{"compound": "orthorhombic Mn3Ir4Ga intermetallic", "space_group": "Pmmm, no. 47", "system": "-2.4% biaxial strain in the (001) plane, other dimensions held", "method": "PBEsol", "remark": "doubtful", "DOS near E_F (about ±0.2 eV) [states/eV per atom]": 0.576, "spin polarization around the Fermi energy [%]": 0.77, "largest local spin magnetic moment μ_spin [Bohr magnetons]": 2.724, "E_strained − E_unstrained [meV atom⁻¹]": 30.32, "average of the two in-plane principal stresses (tension taken as positive) [GPa]": -16.35}
{"compound": "monoclinic C10H6O6", "space_group": "C2/c, no. 15", "method": "rVV10", "remark": "doubtful: two programs disagree under rVV10", "V/N [Å^3/atom]": 9.9, "measured": "volume = 10.47 Å³/atom (296 K, diffraction)"}
{"compound": "SnAl2GeP4", "space_group": "Amm2", "system": "Amm2 order with 100% unlike pairs", "method": "PET-MAD-S 1.6 (machine-learned potential)", "Voigt–Reuss–Hill shear modulus [GPa]": 33.04, "E_Hill [GPa]": 82.64, "maximum zone-centre vibrational frequency of the computational cell [cm-1]": 432.1, "relative energy vs. Fmm2 ordering [meV atom⁻¹]": 4.557, "Hill-averaged Poisson ratio": 0.251, "aggregate compressional wave velocity V_P [km s⁻¹]": 5.261}
{"compound": "orthorhombic NTe", "space_group": "Cmcm, no. 63", "system": "started as Cmcm", "method": "LDA", "V/N [Å^3/atom]": 18.0}
{"compound": "tetragonal Cs2KCrBrCl5", "space_group": "I4mm, no. 107", "method": "HSE06", "magnetization M [μ_B/atom]": 0.30}
{"compound": "monoclinic Sr3MoO6 (strontium molybdenum oxide)", "space_group": "C2/m, no. 12", "system": "-1.5% uniaxial strain along [010]", "method": "PET-MAD-S 1.6 (machine-learned potential)", "V/N [Å^3/atom]": 14.7}
{"compound": "tetragonal Nb2Co4AlGa intermetallic", "space_group": "P4/mmm, no. 123", "system": "P4/mmm order with 100% unlike pairs", "method": "r2SCAN", "V/N [Å^3/atom]": 13.0}
{"compound": "orthorhombic hafnium dichloride", "space_group": "Fmm2, no. 42", "system": "on the lattice of TiCl2", "method": "r2SCANh+SOC", "calculated energy band gap [eV]": 1.22}
{"compound": "Ir5Al", "space_group": "P4/mmm", "method": "LDA", "V/N [Å^3/atom]": 14.3}
{"compound": "tetragonal La2HfN2S2", "space_group": "I4/mmm, no. 139", "method": "B3PW91", "calculated energy band gap [eV]": 2.19}
{"compound": "Nb4FeCu3", "space_group": "P4/mmm", "method": "optB88-vdW", "remark": "doubtful: it includes the strain energy of another functional's geometry", "formation energy from the elements [eV per atom]": 0.09}
{"compound": "cubic Ni2CuSn intermetallic", "space_group": "Fm-3m, no. 225", "system": "-1% biaxial strain in the (111) plane", "method": "CHGNet 0.3.0 (machine-learned potential)", "V/N [Å^3/atom]": 13.2, "measured": "unstrained Ni2CuSn (Fm-3m): volume = 13.05 Å³/atom (diffraction)"}